Within r²SCAN+rVV10, SeI3Br2 in Pmm2 is found to have a heat of formation of 0.07 eV/atom. Within HSE06, CsAsSe2 in C2/m is found to have a heat of formation of -0.68 eV/atom. Ba2TeO5 in C2/c was studied in r2SCAN, where its heat of formation equals -2.26 eV/atom. In the lab, K2SiF6 (Fm-3m) shows a formation enthalpy of -2956 kJ/mol (298.15 K, National Bureau of Standards evaluated thermochemical data). Within r2SCAN, cubic K2SiF6 in Fm-3m is found to have a heat of formation of -3.42 eV/atom. Y2Os2Al in P4/mbm (no spin) was studied in r2SCAN, where its heat of formation equals -0.29 eV/atom. CaPbBi2 in P4/mmm was studied in r²SCAN+rVV10, where its heat of formation equals -0.44 eV/atom. Within r2SCAN, Cd2Re2O9 in P1 is found to have a heat of formation of -1.56 eV/atom. Within PBE, cubic antiperovskite Sr3PbN is found to have a heat of formation of -0.59 eV/atom. ScBeB4 in Cmmm was studied in r2SCAN, where its heat of formation equals -0.53 eV/atom. Within r²SCAN+rVV10, half-Heusler TiRhSb in F-43m is found to have a heat of formation of -0.94 eV/atom. Ti2BN in Cmcm was studied in r2SCAN, where its heat of formation equals -1.45 eV/atom. Within r2SCAN, LuNbC2 in R-3m is found to have a heat of formation of -0.68 eV/atom. Ti6PtTe in Pm-3 was studied in r2SCAN, where its heat of formation equals -0.55 eV/atom. Within r²SCAN+D4, AgHg2AlSe4 in I-42m is found to have a heat of formation of -0.48 eV/atom. Li2HgI4 in I-4 was studied in HSE06, where its heat of formation equals -0.96 eV/atom. UIrGa5 in P4/mmm was studied in r2SCAN, where its heat of formation equals -0.54 eV/atom. BaPbF6 in C2/m was studied in r²SCAN+rVV10, where its heat of formation equals -2.98 eV/atom. Within PBEsol, NbCoP2 in P-6m2 is found to have a heat of formation of -0.87 eV/atom. Within r2SCAN, cubic K2Sn2O3 is found to have a heat of formation of -1.59 eV/atom. Within r²SCAN+rVV10, TiTa6W in P4/mmm is found to have a heat of formation of 0.00 eV/atom. Ni2CuBe2 in I4mm was studied in r2SCAN, where its heat of formation equals -0.30 eV/atom. Mg8H15F in Cm was studied in HSE06, where its heat of formation equals -0.39 eV/atom. Within r2SCAN, Y4P3Se in Pm-3m is found to have a heat of formation of -1.97 eV/atom. Ba5Zn2Ga3Pb in P-6m2 was studied in r2SCAN, where its heat of formation equals -0.51 eV/atom.